First-principles data

Formula	Symmetry	System	Theory	Atomic volume [Å³ per atom]	experiment
hcp Ca	P63/mmc	-	DFT (r2SCAN)	43.5	Ca (Fm-3m): volume = 43.63 Å³/atom (299 K, diffraction)
ZnMg2O3	P-3m1	-3% uniaxial strain along [0001]	PBE+D3	9.6	-